DFT results

defect chalcopyrite mercury indium selenide
functional: HSE06 hybrid DFT
calculated smallest valence-to-conduction band separation at the same k-point: 1.45 eV
calculated fundamental gap including spin–orbit effects: 1.31 eV
calculated minimum direct band gap with spin-orbit coupling: 1.31 eV
experiment: band gap = 1.58 eV (experimental column of Table 2), band gap = 1.45 eV

AuBaH<sub>2</sub> (space group P2<sub>1</sub>/c)
functional: HSE06 hybrid DFT
calculated smallest valence-to-conduction band separation at the same k-point: 2.27 eV
calculated fundamental gap including spin–orbit effects: 1.70 eV
calculated minimum direct band gap with spin-orbit coupling: 2.21 eV

NbY<sub>2</sub>KO<sub>6</sub> (space group C2/m)
functional: HSE06 hybrid DFT
calculated smallest valence-to-conduction band separation at the same k-point: 5.37 eV
calculated fundamental gap including spin–orbit effects: 5.35 eV

CsSb4F13 (space group I-4)
functional: HSE06 hybrid DFT
calculated smallest valence-to-conduction band separation at the same k-point: 6.31 eV
calculated fundamental gap including spin–orbit effects: 6.00 eV
calculated minimum direct band gap with spin-orbit coupling: 6.27 eV

PuCdNa<sub>2</sub>S<sub>4</sub> (space group P2/m)
functional: HSE06 hybrid DFT
calculated smallest valence-to-conduction band separation at the same k-point: 1.58 eV

C<sub>20</sub>H<sub>26</sub>N<sub>4</sub>NiO<sub>8</sub> (space group P-1)
functional: HSE06 hybrid DFT
calculated smallest valence-to-conduction band separation at the same k-point: 3.48 eV
calculated fundamental gap including spin–orbit effects: 3.48 eV

mercury(II) bromide (HgBr<sub>2</sub>) (space group P-3m1)
functional: HSE06 hybrid DFT
calculated smallest valence-to-conduction band separation at the same k-point: 2.82 eV
calculated fundamental gap including spin–orbit effects: 2.48 eV
calculated minimum direct band gap with spin-orbit coupling: 2.68 eV
experiment: HgBr2 (Cmc21): band gap = 3.6 eV, band gap = 3.5 eV

CuAc<sub>2</sub>P<sub>2</sub>O (space group C2/m)
functional: HSE06 hybrid DFT
calculated smallest valence-to-conduction band separation at the same k-point: 0.61 eV
calculated fundamental gap including spin–orbit effects: 0.48 eV
calculated minimum direct band gap with spin-orbit coupling: 0.61 eV

MnLiNa<sub>2</sub>Br<sub>6</sub> (space group P1)
functional: HSE06 hybrid DFT
calculated smallest valence-to-conduction band separation at the same k-point: 1.14 eV

ReRa<sub>2</sub>NaO<sub>6</sub> (space group Fm-3m)
functional: HSE06 hybrid DFT
calculated smallest valence-to-conduction band separation at the same k-point: 3.37 eV
calculated fundamental gap including spin–orbit effects: 3.32 eV
calculated minimum direct band gap with spin-orbit coupling: 3.35 eV

barium zirconium selenide (BaZrSe<sub>3</sub>) (space group Pnma)
functional: r2SCAN+rVV10
calculated smallest valence-to-conduction band separation at the same k-point: 0.61 eV

AuAg<sub>3</sub>F<sub>12</sub> (space group P-1)
functional: HSE06 hybrid DFT
calculated smallest valence-to-conduction band separation at the same k-point: 1.26 eV